trigonal SnBi4S7 [P-3m1], ε_[11-20] = -2.4%, uniaxial
functional: rVV10
cell volume per atom: 26.4 Å3/atom

trigonal HgTe [P3_221], -1% equibiaxial strain in (11-20)
functional: PET-OMAD-S (machine-learned potential)
remark: without LO-TO splitting
highest Γ-point phonon frequency: 170 cm-1
measured: HgTe (zinc blende, F-43m): highest zone-centre phonon = 116 cm⁻¹ (film, 1.5 K, resonant Raman scattering)

cubic MgHfPtPd [F-43m]
functional: HSE
DOS near EF (about ±0.2 eV): 0.424 states/eV per atom
average band velocity magnitude at EF: 7.541 10⁵ m/s

trigonal GeSiC [P-3m1]
functional: PET-OMat-S (machine-learned potential)
remark: without LO-TO splitting
highest Γ-point phonon frequency: 890 cm-1

In3P2Sb [Imm2], on the lattice of In3P2As
functional: HSE
calculated bandgap: 1.00 eV

CdPb3Sn2Se4Te2 [C2]
functional: DFT-LDA
remark: doubtful: it includes the strain energy of another functional's geometry
formation energy from the elements: -0.40 eV atom⁻¹

orthorhombic ordered PbSnS0.5Se1.5 [Pmm2]
functional: BEEF-vdW
formation energy from the elements: -0.52 eV atom⁻¹

cubic WFe3 [Pm-3m]
functional: HISS
DOS near EF (about ±0.2 eV): 0.372 states/eV per atom
electron spin polarization in an energy window around EF: -26.12 %
largest local magnetic moment (spin contribution): 3.601 μB

Y3Ni2Au [P4/mmm]
functional: r²SCAN
DOS near EF (about ±0.2 eV): 0.696 states/eV per atom

orthorhombic SrSnO3 [Cmcm]
functional: HISS
cell volume per atom: 13.0 Å3/atom
measured: SrSnO3 (Pnma): volume = 13.07 Å³/atom (diffraction)

monoclinic CoC2N2S2 [C2/m], pressurized to 2 GPa
functional: r2SCAN+rVV10
cell volume per atom: 15.0 Å3/atom
measured: CoC2N2S2 (C2/m) at ambient pressure: volume = 16.55 Å³/atom (2 K, diffraction)

tetragonal Sc3Co2Ga [P4/mmm]
functional: HSE03
remark: doubtful
cell volume per atom: 17.4 Å3/atom

orthorhombic ordered Mo0.5W0.5Si2 [Cmmm]
functional: DFT-LDA
DOS near EF (about ±0.2 eV): 0.085 states/eV per atom

trigonal Al3BP3Sb [P3m1]
functional: GGA-PBEsol
DOS near EF (about ±0.2 eV): 0.159 states/eV per atom

Hf2PdGa [Fm-3m]
functional: r²SCAN
cell volume per atom: 18.3 Å3/atom

wurtzite InN, ε_[1-100] = +3%, uniaxial
functional: PBEsol+D3
cell volume per atom: 15.8 Å3/atom
measured: unstrained InN (P63mc): volume = 15.39 Å³/atom (diffraction)

SrCeHg2 [P4/mmm]
functional: HSE
remark: doubtful: it includes the strain energy of another functional's geometry
mixing energy relative to CeHg and SrHg in the Pm-3m structure: -11.5 meV/atom

Cd6HfO8 [Fm-3m]
functional: r²SCAN
cell volume per atom: 13.8 Å3/atom

rhombohedral ordered Al0.5Ga0.5 [R-3m]
functional: r²SCAN
DOS near EF (about ±0.2 eV): 0.366 states/eV per atom
average band velocity magnitude at EF: 15.14 10⁵ m/s
orientationally averaged unscreened plasma frequency: 12.89 eV
unscreened plasma energy in the basal plane: 12.84 eV
unscreened plasma frequency along c: 13.00 eV
orientationally averaged ρλ figure of merit: 5.096 10⁻¹⁶ Ω m²

CdPb2Zn2Se5 [R3m], on the lattice of CdHg2Zn2Se5
functional: GGA-PBEsol
remark: without LO-TO splitting
highest Γ-point phonon frequency: 249 cm-1

trigonal TaMo3Se7Te [P3m1]
functional: r2SCAN+D3(BJ)
lowest zone-centre optic mode frequency (negative when imaginary): 16.15 cm-1

trigonal InGaAlAs3 [P3m1]
functional: r²SCAN
electron band mass: 0.06 m₀

rhombohedral La4Hf [R-3m], pressurized to 2 GPa
functional: HSE
calculated bandgap: 0.00 eV

rhombohedral W2NiAl3 [R-3m], in the Ta2NiAl3 lattice
functional: HSE
DOS near EF (about ±0.2 eV): 0.306 states/eV per atom

KTlH2Br4 [I422]
functional: B3LYP
cell volume per atom: 31.0 Å3/atom

monoclinic La2C2N4ClF [Pm]
functional: GGA-PBEsol
remark: doubtful: the cell and its end members may not have kept one structure
mixing energy relative to LaCN2F and LaCN2Cl in the P21/m structure: 38.42 meV/atom

tetragonal ordered Mg0.5Cd0.5Sc4Zr [I4/mmm], +0.8% equibiaxial strain in (110)
functional: SCAN+rVV10
DOS near EF (about ±0.4 eV): 1.351 states/eV per atom

Y2Ir2In [Immm]
functional: GGA-PBEsol
DOS near EF (about ±0.2 eV): 0.665 states/eV per atom
G_VRH: 40.81 GPa
Hill Young's modulus EH: 110.4 GPa
Hill-averaged Poisson ratio: 0.353
speed of sound (longitudinal, polycrystalline): 4.089 km s⁻¹
polycrystalline transverse sound velocity: 1.949 km s⁻¹

rhombohedral CaIrGe2 [R-3m]
functional: GGA-PBEsol
volumetric mass density: 8.271 g/cc
mean nearest-neighbour (NN) spacing: 2.633 Å
a: 4.142 Å
cell length c: 15.30 Å
mean distance d_avg of the 6 nearest atoms from the Ca site: 2.959 Å

trigonal ordered In0.125Ga0.875Se0.75S0.25 [P3m1], ε_[11-20] = -1%, uniaxial
functional: r2SCAN+D3(BJ)
strain energy: 0.724 meV/atom
uniaxial stress σ (positive in tension): -0.963 GPa

Hf2W [I4/mmm]
functional: MACE-MPA-0 (machine-learned potential)
remark: without LO-TO splitting
highest Γ-point phonon frequency: 122 cm-1

In3Al2N2As3 [R3m]
functional: DFT-LDA
remark: doubtful: it includes the strain energy of another functional's geometry
formation energy from the elements: -0.17 eV atom⁻¹